Computed values

- ScPt<sub>6</sub>Sb [P4/mmm], (112) slab: r2SCAN+rVV10 surface energy γ 1.81 J m⁻²
- ZnSn2O5 [Cmcm]: hybrid DFT (HSE06) calculated E<sub>gap</sub> 2.74 eV
- ordered Hf<sub>1.5</sub>Zr<sub>2.5</sub>N [Ibam]: DFT (r2SCAN) enthalpy of formation -0.73 eV per atom
- Nd<sub>2</sub>O<sub>2</sub>S [P-3m1]: hybrid DFT (HSE06) (remark: 4f levels left out) calculated E<sub>g</sub> (direct) 4.48 eV, calculated SOC-corrected band gap 3.85 eV; vs expt.: optical gap = 4.28 eV (at an unstated temperature)
- TaMo2O6 [P42/mnm], no spin: hybrid DFT (HSE06) calculated E<sub>gap</sub> 0.00 eV
- Fe<sub>8</sub>Ni [I4/mmm], (101) slab: DFT (r2SCAN) surface energy γ 2.54 J m⁻²
- CuHgInTe3 [I-42d]: the study of doping limits (r2SCAN+rVV10, against HSE06's band edges) p-type pinning level E<sub>pin</sub> − E<sub>VBM</sub> -0.01 eV, depth of the n-type pinning level below the bottom of the conduction band 0.203 eV
- TiXe15N16H16O48F32 [Cm]: r2SCAN+D4 enthalpy of formation -0.64 eV per atom
- In<sub>2</sub>SnTe [I-42d]: HSE06 with spin-orbit coupling where it matters, averaged at 300 K, over all directions average hole effective mass (HSE06) 0.45 m₀
- CaYCu3 [Cmcm]: DFT (r2SCAN) magnetization M 0.00 Bohr magnetons per atom
- Hf<sub>2</sub>Co<sub>2</sub>Zn [Immm], (112) slab: DFT (r2SCAN) surface energy γ 2.01 J m⁻²
- NiPdAl<sub>2</sub> [P4/mmm], (103) slab, no spin: DFT (r2SCAN) surface energy γ 1.70 J m⁻²
- Sr<sub>2</sub>CrO<sub>4</sub> [I4/mmm], (100) slab: r2SCAN+U ionization potential 3.31 eV
- CaInBr3 [Cmcm]: hybrid DFT (HSE06) calculated E<sub>g</sub> (direct) 4.03 eV, calculated SOC-corrected band gap 3.72 eV
- ordered Hg<sub>0.25</sub>Cd<sub>0.75</sub>O [Pm-3m]: HSEsol volume 12.9 Å³/atom
- calcite-type ScBO<sub>3</sub>, no spin: DFT (r2SCAN) calculated E<sub>g</sub> (direct) 4.81 eV